GeI₄ (germanium(IV) iodide) in I4̄2m, no. 121, at 6 GPa
functional: rVV10
volume: 33 Å³/atom
experiment: GeI4 (Pa-3) at ambient pressure: volume = 42.02 Å³/atom (diffraction)

AgAu₂Sn₄ in R3̄m, no. 166
functional: GGA-PBEsol
volume: 23 Å³/atom

RbSeO2F in P21/m, -1.6% biaxial strain in the (001) plane
functional: GGA-PBEsol
remark: doubtful
hole effective mass mh* harmonically averaged over directions: 3.470 m0

C₅H₁₃N₃O₃ in P1̄, no. 2, biaxially strained by -2% in the (001) plane
functional: rVV10
computed lowest direct band-gap energy E_dir: 3.517 eV